DFT results

* orthorhombic lithium iron oxide (LiFeO3) [Pnna, orthorhombic], (100) slab, 7.1-Å-thick slab: DFT-r2SCAN (remark: not the ground state) mean distance to the closest neighbouring atom 1.786 Å, slab thickness between the outermost nuclei 6.508 Å, shortest interatomic distance 1.668 Å
* Fr2YInI6 [Fm-3m], Cl substituting for I, 1 in 24: DFT-PBEsol (remark: doubtful: this method may have relaxed the cell to another structure than the given one) ΔE_sub -0.8 eV
* Ca2BiTaO6 [R-3], Sn substituting for Bi, 1 in 4: MS-B86bl (remark: doubtful) total magnetic moment per cell 0.407 μB, maximum local spin moment 0.148 μB
* Zr3Fe2Rh intermetallic, (110) surface slab, parent-cubic {110} orientation, thickness of about 9 Å, with replacement of the outermost iron by ruthenium: DFT-r2SCAN density of electronic states g(E) within roughly 0.2 eV on either side of the Fermi level 0.581 states/eV per atom
* rhombohedral iron cobalt germanide (Fe2Co2Ge) [R-3m, rhombohedral]: MACE-MPA-0 (machine-learned potential) E_f -0.1 eV atom⁻¹
* orthorhombic scandium palladium arsenide (Sc5Pd2As) [Fmmm, orthorhombic], neutral vacant Pd site, supercell of 32 atoms: BEEF-vdW density of electronic states g(E) within roughly 0.4 eV on either side of the Fermi level 1.069 states/eV per atom
* rhombohedral Rh2Pd3 intermetallic [R-3m, rhombohedral], (0001) slab, 11.1-Å-thick slab: DFT-PBEsol density of electronic states g(E) within roughly 0.2 eV on either side of the Fermi level 2.307 states/eV per atom
* D019 WIr3, (10-10) slab, 4.8-Å-thick slab: DFT (LDA) work function φ 5.1 eV
* monoclinic Ni2Al5 intermetallic [C2/c, monoclinic], (001) slab, 13.2-Å-thick slab: HSE03 (remark: doubtful: it includes the strain energy of another functional's geometry) surface energy per unit area 1.7 J m⁻²
* orthorhombic tantalum tungsten oxide (TaWO4) [Pmn21, orthorhombic], (100) slab, 6.9-Å-thick slab: DFT (LDA) density of electronic states g(E) within roughly 0.2 eV on either side of the Fermi level 0.172 states/eV per atom
* wilkmanite (Ni3Se4) [C2/m], (001) surface, 15.8 Å film: DFT-r2SCAN mean distance to the closest neighbouring atom 2.347 Å, slab thickness between the outermost nuclei 15.25 Å, shortest interatomic distance 2.248 Å
* Ta4Co5 intermetallic, (100) surface slab, parent-cubic {110} orientation, thickness of about 12 Å, with replacement of the outermost cobalt by nickel: DFT-HSE06 density of electronic states g(E) within roughly 0.2 eV on either side of the Fermi level 0.697 states/eV per atom
* orthorhombic ordered Ba0.5Sr0.5SnO2 [Pmm2, orthorhombic]: DFT (LDA) volume per atom 21 Å³ per atom
* cubic tantalum gallium antimonide (Ta6GaSb) [Pm-3, cubic], Sc replacing Ta, 1/24 substitution: DFT-HSE06 density of electronic states g(E) within roughly 0.4 eV on either side of the Fermi level 0.741 states/eV per atom
* tetragonal ordered CaIrGe0.5Si0.5 [P4mm, tetragonal], neutral Ir-on-Ge antisite defect, supercell of 24 atoms: DFT-r2SCAN mean outward relaxation of the nearest neighbours around the defect 0.000 Å, largest displacement magnitude among host-lattice atoms 0.132 Å
* monoclinic scandium vanadium oxide (Sc2V3O8) [C2/m, monoclinic]: DFT-PBEsol magnetic moment 0.4 Bohr magnetons per atom
* wurtzite lithium bromide, (10-10) slab, 14.3-Å-thick slab: DFT (LDA) calculated lowest direct bandgap 4.631 eV [lab value: bulk LiBr (Fm-3m): band gap 7.6 eV]
* tetragonal barium iridium tin germanide (BaIrSnGe) [P4/nmm, tetragonal], (100) slab, 6.3-Å-thick slab: DFT-HSE06 (remark: doubtful: it includes the strain energy of another functional's geometry) surface energy per unit area 0.8 J m⁻²
* monoclinic Pd6Au2Ag intermetallic [C2/m, monoclinic]: DFT-HSE06 density of electronic states g(E) within roughly 0.2 eV on either side of the Fermi level 0.601 states/eV per atom
* monoclinic titanium vanadium carbide (Ti5V3C4) [Cm, monoclinic], neutral vacant Ti site (site 4 of 5), supercell of 36 atoms: HSE12s density of electronic states g(E) within roughly 0.4 eV on either side of the Fermi level 0.499 states/eV per atom
* Pt2Si [I4/mmm], Zn substituting for Pt, 12.5% Zn: DFT-r2SCAN density of electronic states g(E) within roughly 0.4 eV on either side of the Fermi level 0.321 states/eV per atom
* RbNiInCl6 [P312], (11-20) surface, 6.3 Å film: DFT-r2SCAN maximum local spin moment 1.614 μB
* tetragonal V3Cu2 intermetallic [I4/mmm, tetragonal], Zn replacing Cu, 1/10 substitution: r²SCAN+rVV10 ΔE_sub -0.1 eV
* rhombohedral hafnium gallium nitride (Hf2GaN) [R3m, rhombohedral], (11-20) slab, 7.9-Å-thick slab: DFT-HSE06 calculated energy gap 0.0 eV